[DFT (PBE)] B2 AuZn [Pm-3m]: D(E) averaged from about 0.2 eV below to about 0.2 eV above EF = 0.236 states/eV per atom, mean carrier speed at the Fermi energy = 15.44 10⁵ m/s, ħω_p (directional average) = 9.449 eV, orientation-averaged ρλ product = 8.415 10⁻¹⁶ Ω m²
[DFT (PBEsol)] Al1 Ir1 Ti1 [I4mm]: orientation-averaged ρλ product = 14.79 10⁻¹⁶ Ω m², in-plane ρλ product = 15.33 10⁻¹⁶ Ω m², product of resistivity and electron mean free path along the c direction = 13.83 10⁻¹⁶ Ω m², Poisson's ratio (Voigt–Reuss–Hill average) = 0.303, polycrystalline longitudinal elastic wave velocity vl = 5.311 km/s, vt (polycrystal) = 2.824 km/s
[DFT (PBE)] Cu1 Ru1 W2 [I4/mmm], on the lattice of Ta2RuCu: calculated energy gap = 0.00 eV
[DFT (PBEsol)] anatase TiO2 [I41/amd]: lowest zone-center optical phonon frequency (negative if imaginary) = 139.6 cm^-1, κl,avg (300 K) = 9.801 W/mK, 300 K lattice thermal conductivity (LTC) transverse to the c axis = 11.62 W/mK, lattice contribution to the c-axis thermal conductivity at 300 K = 6.166 W/mK, isotopically pure lattice thermal conductivity κ_pure at 300 K, averaged over x, y and z = 9.831 W/mK; vs experiment: TiO2 (I41/amd): thermal conductivity = 13.9 W/(m K) (film, 345 nm, in the basal plane, 295 K, beam-offset time-domain thermoreflectance), thermal conductivity = 4.3 W/(m K) (film, 345 nm, along c, 295 K, time-domain thermoreflectance); TiO2 (anatase, I41/amd): thermal conductivity = 5.7 W/(m K) (300 nm polycrystalline sputtered film, through-thickness, electrical conductivity below 3 S/m, pulsed light heating thermoreflectance)